formula  space group  system  observed  method  remark  result
Rh2ZnIn2  P4/mbm, tetragonal  neutral In vacancy defect, supercell size: 30 atoms, reference: pure elements  -  HSE  doubtful: it includes the strain energy of another functional's geometry  E_form 2.05 eV
TaV4Pd  Cmmm, orthorhombic  -  -  optPBE-vdW  -  density of states N(E) averaged over approximately EF ± 0.4 eV 1.048 states/eV per atom; E_mix (ref. V5Pd and Ta5Pd, both Cmmm) 20.66 meV atom⁻¹
Ru3CuAl2(10-10)  P-3m1, trigonal  10.9-Å-thick slab  -  HSE12s  doubtful: it includes the strain energy of another functional's geometry  surface formation energy 2.34 J/m2
FrTl2Cl3(100)  I4/mmm, tetragonal  4.7-Å-thick slab  -  HSE  -  surface formation energy 0.10 J/m2
NbSe2  P63/mmc, hexagonal  Ta substitutional on Nb (site 1 of 2), 1 out of 12  -  rev-vdW-DF2  -  density of states N(E) averaged over approximately EF ± 0.4 eV 0.644 states/eV per atom
CdIn5Al6N12  Amm2, orthorhombic  near configuration  -  r²SCAN+D3(BJ)  -  pairwise interaction energy ΔE_int (positive = repulsive) -0.009 eV
Y6SiAs2Se3  C2/m, monoclinic  -  -  GGA-PBEsol  -  density of states N(E) averaged over approximately EF ± 0.4 eV 0.281 states/eV per atom
Cd2HgZn3Te6  Pm, monoclinic  neutral Cd vacancy defect (site 1 of 2), supercell size: 24 atoms, reference: pure elements  -  N12  doubtful: it includes the strain energy of another functional's geometry  E_form 2.27 eV
monoclinic BaBiO3  C2/m, monoclinic  La substitutional on Ba, 1 out of 6  -  r²SCAN  -  unit cell dimension a 10.64 Å; lattice constant b 6.180 Å; c 6.194 Å; doped-site bond distance d_avg, averaged over the 5 nearest neighbours 2.460 Å; change in cell volume per atom 0.346 %
Tl2ZrBr6  C2/m  (001) surface, 12.2 Å film  -  PET-OMat-S (machine-learned potential)  -  surface formation energy 0.03 J/m2
L12-ordered Fe3Pt  -  Zn substitutional on Pt, 11.1% Zn doping  -  HSE  doubtful: the cell isn't fully relaxed  density of states N(E) averaged over approximately EF ± 0.4 eV 0.273 states/eV per atom; electron spin polarization in an energy window around EF -40.72 %; total magnetization of the cell 87.08 Bohr magnetons; largest local magnetic moment (spin contribution) 3.296 Bohr magnetons
Mg2VBr6  C2/m, monoclinic  two-dimensional crystal, 2 layers thick  -  PBEsol+DMFT  -  calculated E_gap 2.83 eV
Ag2CuAl4  Imm2, orthorhombic  -  -  BEEF-vdW  -  density of states N(E) averaged over approximately EF ± 0.2 eV 0.344 states/eV per atom
ZrTeSe4  C2/m  -  -  HSE06+D3  -  calculated minimum direct band gap 1.043 eV
chalcopyrite AgGaSe2  I-42d  -  band gap 1.83 eV  PBEsol+D3(BJ)  -  calculated largest gap near EF 0.275 eV; calculated energy separation between the highest filled and lowest empty states 0.275 eV
MgTi4N5  Immm, orthorhombic  neutral Ti antisite on the Mg site, supercell size: 50 atoms, reference: pure elements  -  PET-OMAD-S (machine-learned potential)  -  E_form -1.92 eV
Sc3BiN  R-3m, rhombohedral  -  -  HSE  -  calculated E_gap 0.00 eV
MgTiCuIn(110)  P4mm, tetragonal  4.3-Å-thick slab  -  r²SCAN+rVV10  -  density of states N(E) averaged over approximately EF ± 0.2 eV 0.858 states/eV per atom
AlP3  R-3m, rhombohedral  -  -  HSE  -  density of states N(E) averaged over approximately EF ± 0.2 eV 0.025 states/eV per atom
ScHf2TaC4  P2/m, monoclinic  neutral Hf vacancy defect (site 1 of 2), 32-atom host supercell  -  r²SCAN  -  mean outward relaxation of the nearest neighbours around the defect 0.125 Å; max. displacement of host atoms 0.144 Å
Ni3AuC  Pm-3m, cubic  neutral Ni antisite on the C site, supercell size: 35 atoms, reference: pure elements  -  MACE-MPA-0 (machine-learned potential)  doubtful  E_form 1.67 eV
RbMgSbBr6  P312, trigonal  Cl substitutional on Br, 5.56% Cl doping  -  HSE  -  unit cell dimension a 7.122 Å; c 7.698 Å; doped-site bond distance d_avg, averaged over the 2 nearest neighbours 2.597 Å; change in cell volume per atom -0.856 %
wolframite-type ScNbO4(010)  -  5.7-Å-thick slab  -  mBEEF  -  E_vac − E_VBM 8.27 eV
Ru3RhAl4(110)  P4/mmm, tetragonal  8.4-Å-thick slab  -  MACE-MPA-0 (machine-learned potential)  -  surface formation energy 2.25 J/m2